DFT results

Formula  Space group  System  Method  Remark  Result  measured
Zr2PdNi3Al2  P3m1  -  MACE-MPA-0 (machine-learned potential)  -  elastic stiffness c44 62.25 GPa; Poisson's ratio (Hill) 0.310; longitudinal sound velocity vl (polycrystalline) 5.764 km s⁻¹; speed of sound (shear waves, polycrystal) 3.027 km s⁻¹; elastic-constant Debye temperature TD 405.1 K  -
ordered Sn₀.₅Ge₁.₅C₃  I4̄m2  -  MACE-MPA-0 (machine-learned potential)  -  min. optical phonon freq. at Γ (imag. as negative) -105.2 cm^-1  -
Al₃PSb₂  Imm2  -  r2SCAN  -  distance from Sb to its farthest first-shell neighbor 2.675 angstrom  -
AlN  Fm3̄m  -  HISS  -  volume 8.1 A^3/atom  AlN (P63mc): volume = 10.43 Å³/atom (diffraction)
Sr₂SnO₃F₂  P4/nmm  -  HSE06  -  computed VBM–CBM gap 3.50 eV  -
2H-WSe₂  P6₃/mmc  -  HSE06+D3  -  cell length a 3.266 angstrom; lattice parameter c 13.13 angstrom; mass per unit volume 9.357 g/cm3; nearest-neighbor distance averaged over all atoms 2.514 angstrom; min. Se–1NN distance 2.514 angstrom; distance from Se to its farthest first-shell neighbor 2.514 angstrom  a = 3.282, c = 12.937 Å (2H), density = 9.35 g/cm³ (2H)
KTaAs₂  I4̄2d  (001) in-plane biaxial strain of +1.6%  r2SCAN  -  volume 33.9 A^3/atom  -
Li₂Sr₂BrCl₅  P1  constrained to the Li₂Ca₂BrCl₅ lattice  r2SCAN  without LO-TO splitting  highest Γ-point phonon frequency 321 cm^-1  -
SrAg₂PbS₄  I4̄2m  uniaxially strained by +0.75% along [100]  r2SCAN  without LO-TO splitting  highest Γ-point phonon frequency 300 cm^-1  -
HfZrSe₂Te₂  P3̄m1  (0001) in-plane biaxial strain of +1%  optB88-vdW  -  volume 29.0 A^3/atom  -
zinc-blende GaSb  F4̄3m  (110) in-plane biaxial strain of -1.5%  M05  -  computed VBM–CBM gap 1.60 eV  unstrained GaSb (sphalerite, F-43m): band gap = 0.72 eV (at Γ)
Sr₂ScAlO₆  Fm3̄m  constrained to the Sr₂TiAlO₆ lattice  r2SCAN  -  average DOS within approximately ±0.2 eV of the Fermi level 0.748 states/eV per atom  -
SrPbS₂  P4/mmm  -  WC  -  volume 26.5 A^3/atom  -
ScAgSeTe  R3̄m  -  r2SCAN  -  volume 24.9 A^3/atom  -
Cs₃Bi₂Br₉ perovskite  -  (0001) in-plane biaxial strain of +3%  HSE06  -  computed VBM–CBM gap 3.30 eV  unstrained Cs3Bi2Br9 (trigonal layered perovskite derivative, P-3m1): optical gap = 2.6 eV (powder, UV-vis diffuse reflectance)
PbCO₂Cl  C2/m  (010) in-plane biaxial strain of +1%  r2SCAN  -  static dielectric constant κ 30.7  -